Computed values

With r2SCAN+U, we obtain for nickel osmium oxide (Ni37Os2O40) in P1, no. 1 a computed Eg of 0.73 eV.

Calculations on Mo3Ga2N in P4132 with r²SCAN yield a computed Eg of 0.00 eV.

With PBEsol, we obtain for MgAgAs-type ScAuSn (remark: without spin-orbit coupling) a computed Eg of 0.14 eV.

With r²SCAN, we obtain for Cd5Sn3Ge2N10 in Pna2_1, no. 33 a computed Eg of 0.59 eV.

With HSE06, we obtain for Mg13Cd7Zn14SnSe35 in P1, no. 1 a computed Eg of 1.36 eV.

With r2SCAN+rVV10, we obtain for Sr2Si5N8 in Pnma a computed Eg of 3.75 eV. Measurements on Sr2Si5N8 (orthorhombic, Pmn21) find a band gap of 4.68 eV (powder, diffuse reflection spectroscopy).

Calculations on Sc3GeSi4 in P-6, no. 174 with PBEsol yield a computed Eg of 0.00 eV.

With HSE06+D3, we obtain for (C3AsN3F8)3(C3AsN3IF7) in P1, no. 1 a computed Eg of 4.22 eV.